Calculated properties

Crystal & Space group & Case & Theory & ΔG_pbx (pH 7, 1.23 V) [eV per atom] & Fraction of non-O, non-H atoms dissolved or released as gas at pH 7 and 1.23 V [%] & PBR based on oxygen-containing solid products (pH 7, 1.23 V) \\
\hline
zinc-blende BN & - & pH: 7 & a Pourbaix diagram (r2SCAN, with tabulated energies of ions and oxides) & 2.58 & 100 & 0.0 \\
ZnTiTeO6 & P312 & pH: 7 & a Pourbaix diagram (r2SCAN, with tabulated energies of ions and oxides) & 0.05 & 22 & 0.7 \\